- IrCu3N (Pm-3m): SevenNet-0 (machine-learned potential) (remark: without LO-TO splitting) highest optical phonon frequency at Γ 555 1/cm
- AgPbF6 (P-1): DFT-PBE atomic volume 17.9 Å^3/atom
- Ba3Nb2CrO9 (P-3m1): PBE+U highest spin magnetic moment among all atomic sites 2.790 μB
- Ca2ScVO6 (I4/m), +2% biaxial strain in the (001) plane: DFT-PBE strain energy per atom 7.110 meV per atom, avg. in-plane stress (+ = tension) 4.865 GPa
- BaLuV2O6 (#65): DFT-r2SCAN highest spin magnetic moment among all atomic sites 1.410 μB
- ordered SnSe0.75Te0.25 (#99), lattice parameters set to Pb4Se3Te values: DFT-HSE06 calculated direct band gap 0.468 eV
- barium zirconate (BaZrO3) (#99), lattice parameters set to PbZrO3 values: DFT-PBEsol mean nearest-neighbour distance 2.237 Å, mean distance d_avg of the 4 nearest atoms from the Ba site 2.903 Å
- FeRhNiAl (#47), lattice parameters set to FeRhPtAl values: DFT-PBE density of electronic states g(E) within roughly 0.2 eV on either side of the Fermi level 0.925 states/eV per atom, mean Fermi speed 2.421 10⁵ m/s, near-E_F spin polarization -69.45 %, highest spin magnetic moment among all atomic sites 2.989 μB
- germania (GeO2) (#20), (001) in-plane biaxial strain of -2%: DFT-PBEsol strain energy per atom 3.141 meV per atom, avg. in-plane stress (+ = tension) -1.308 GPa
- periclase (magnesium oxide), at 20 gigapascals: DFT-PBEsol (remark: without LO-TO splitting) highest optical phonon frequency at Γ 490 1/cm; vs experiment: MgO (rocksalt, Fm-3m) at ambient pressure: highest zone-centre phonon 396 cm⁻¹ (single crystal, 300 K, infrared spectroscopic ellipsometry)
- Ba3ZrSn2O9 (#65): PBE0@PBE calculated bandgap 4.17 eV
- HfSnSi2O8 (#71): rSCAN (remark: doubtful: it includes the strain energy of another functional's geometry) formation energy -2.66 eV per atom
- MnNi2CoB2 (Cm): PET-OMat-S (machine-learned potential) isotropic shear modulus μ (Hill approximation) 92.99 GPa, E_VRH 244.2 GPa, Poisson's ratio (Voigt–Reuss–Hill average) 0.313, polycrystalline longitudinal sound velocity 6.619 km/s, polycrystalline transverse sound velocity 3.451 km/s, Debye temperature derived from elastic moduli 553.4 K
- layered perovskite Sr2MoO4 (#139), ε_[100] = +2.4%, uniaxial: DFT-PBEsol calculated bandgap 0.00 eV; vs experiment: unstrained Sr2MoO4 (I4/mmm): band gap 0 eV (a metal, no gap)
- MgAg2SiTe4 (#40): SevenNet-0 (machine-learned potential) (remark: doubtful: it relaxed to a cell whose proportions differ from the given one's by over 8%) atomic volume 32.6 Å^3/atom
- CdMgV2O7 (#5): DFT (LDA) atomic volume 12.4 Å^3/atom